Calculated properties

PBEsol+D3(BJ) run on C34H20F4O2 (space group P-1), at 1.5 GPa finished: calculated bandgap energy = 1.0 eV
r2SCAN+D3(BJ) run on C14H16Cu2N8S4 (space group P-1), at 0.5 GPa finished: lattice parameter along the a axis = 7.115 Å, cell parameter along the b axis = 8.274 Å, unit-cell edge length c = 8.730 Å, ρ = 2.007 g cm⁻³, mean NN distance = 1.224 Å, shortest C–X distance (X in the first shell) = 1.079 Å [experiment: C14H16Cu2N8S4 (P-1): a = 7.668, b = 8.251, c = 8.861 Å (100 K, X-ray diffraction, on the paper's own axes)]
rVV10 run on manganese bromide (MnBr2) (space group C2/m) finished: lattice parameter along the a axis = 6.703 Å, cell parameter along the b axis = 3.868 Å, unit-cell edge length c = 6.173 Å, ρ = 4.456 g cm⁻³, mean NN distance = 2.702 Å, angle β between the conventional lattice vectors a and c = 90.22 ° [experiment: MnBr2 (hexagonal, P-3m1): density 4.38 g/cm³]
r2SCAN+D3(BJ) run on rubidium protactinium fluoride (RbPaF6) (space group Cmme) finished: enthalpy of formation = -3.8 eV atom⁻¹
MACE-MPA-0 (machine-learned potential) run on Ca-Pd-Ag-In compound Ca2Pd3AgIn4 (space group P-4m2) finished: mean atomic volume = 23 A^3/atom
HSE run on platinum tantalum niobium telluride (PtTaNbTe6) (space group Cm) (remark: doubtful: it includes the strain energy of another functional's geometry) finished: enthalpy of formation = -0.5 eV atom⁻¹
HSE run on Lu-Zn-Ni compound Lu2ZnNi2 (space group Immm), -4.5% uniaxial strain parallel to [100] finished: mean atomic volume = 17 A^3/atom
GGA-PBEsol run on nickel silver selenide (Ni4AgSe8) (space group F-43m), +2.4% [111] uniaxial strain, lateral dimensions fixed finished: density of electronic states g(E) within roughly 0.4 eV on either side of the Fermi level = 0.597 states/eV per atom, strain energy per atom = 3.169 meV/atom, uniaxial stress σ (positive in tension) = 2.070 GPa
r2SCAN+D3(BJ) run on Bi3Se4 (space group R-3m), at 2 GPa finished: lattice parameter along the a axis = 4.298 Å, unit-cell edge length c = 36.27 Å, ρ = 8.093 g cm⁻³, mean NN distance = 2.887 Å, shortest Se–X distance (X in the first shell) = 2.840 Å, largest Se–ligand distance in the first coordination shell = 3.121 Å [experiment: Bi3Se4 (R-3m) at ambient pressure: a = 4.22, c = 40.4 Å (diffraction)]
HSE run on Mn6NiBi2 (space group P-62m), -3% biaxial strain in the (10-10) plane finished: density of electronic states g(E) within roughly 0.2 eV on either side of the Fermi level = 0.188 states/eV per atom, largest single-site spin moment (m_max) = 4.488 μ_B, strain energy per atom = 8.517 meV/atom, average in-plane stress (σxx + σyy)/2 (tensile > 0) = -2.356 GPa
GGA-PBEsol run on Cu2In3Bi2 (space group C2/m) finished: enthalpy of formation = 0.1 eV atom⁻¹
r²SCAN run on indium gallium aluminum arsenide (InGa3Al4As8) (space group C2) finished: enthalpy of formation = -0.5 eV atom⁻¹
DFT-LDA run on Nb2CoSb (space group P21/m) finished: net magnetic moment μ = 0.2 Bohr magnetons per atom
HSE run on Ge2 Pb1 S1 Se2 (space group Imm2) finished: calculated smallest valence-to-conduction band gap at the same k-point = 0.730 eV, median optical transition energy = 3.105 eV
AK13 run on Li2 Mn1 Se4 Si1 (space group I-42m) finished: largest single-site spin moment (m_max) = 4.452 μ_B
GGA-PBEsol run on magnesium manganese selenide (Mg2MnSe3) (space group Imm2), at 2 GPa finished: mean atomic volume = 25 A^3/atom
HSE run on Rh-Pt-Ni compound Rh5PtNi4 (space group P3m1), -3.6% uniaxial strain parallel to [0001] (remark: doubtful: the cells may be in different spin or electronic states, so their differences needn't come from the stated change) finished: mean atomic volume = 13 A^3/atom
r2SCAN+D3(BJ)-ATM run on CBr3F3Ge (space group C2/m), on the lattice of CCl3F3Ge finished: hole eff. mass (directional harmonic avg.) = 1.778 m0
PET-MAD-S 1.6 (machine-learned potential) run on lead strontium calcium sulfide (Pb2SrCaS4) (space group P2/m) finished: Hill-averaged shear modulus GH = 33.14 GPa, isotropic Young's modulus in the Voigt–Reuss–Hill (VRH) scheme = 82.71 GPa, Poisson's ratio νH in the Hill approximation = 0.248, aggregate compressional wave velocity VP = 4.316 km/s, isotropic aggregate VS = 2.499 km/s, Debye temperature ΘD from the average sound velocity = 278.0 K
MACE-MPA-0 (machine-learned potential) run on YFe2Ge2 (space group I4/mmm), +1.5% biaxial strain in the (001) plane finished: strain energy per atom = 1.535 meV/atom, average in-plane stress (σxx + σyy)/2 (tensile > 0) = 0.930 GPa
MACE-MPA-0 (machine-learned potential) run on MnPd3Ni4 (space group Immm) (remark: without LO-TO splitting) finished: highest-frequency Γ mode without LO–TO splitting = 231 cm-1
HSE run on Pt-Ni-Al compound Pt2Ni3Al5 (space group P4/mmm) (remark: doubtful: it includes the strain energy of another functional's geometry) finished: enthalpy of formation = -0.9 eV atom⁻¹
WC run on Mn-Fe-Co-Ni compound MnFeCo3Ni3 (space group P4mm) (remark: doubtful: it includes the strain energy of another functional's geometry) finished: enthalpy of formation = 0.0 eV atom⁻¹
GGA-PBEsol run on uranium nickel silicide (UNi2Si2) (space group I4/mmm) finished: reflectivity at 589 nm = 51.13 %, n at 589 nm = 2.952, extinction coefficient at 589 nm = 2.923, n at 193 nm = 2.351, extinction coefficient at 193 nm = 2.411